crystal, space group, case, theory, remark, highest phonon wavenumber at q = 0 (without LO–TO splitting) [cm^-1], experimental value
ordered ZnS0.5Se0.5, P3m1, +3% biaxial strain in the (0001) plane, DFT (PBEsol), without LO-TO splitting, 322, -
ZrTiGe2, Pmmn, -, PET-OMAD-S (machine-learned potential), without LO-TO splitting, 297, -
NiCuAl2 intermetallic, P4/mmm, +2% uniaxial strain along [001], DFT (PBEsol), without LO-TO splitting, 343, -
orthorhombic BaTiO3, -, -1.5% uniaxial strain along [010], rigid-ion Morse (force field), doubtful; without LO-TO splitting, 664, unstrained BaTiO3 (Amm2): highest zone-centre phonon = 532 cm⁻¹ (Raman scattering)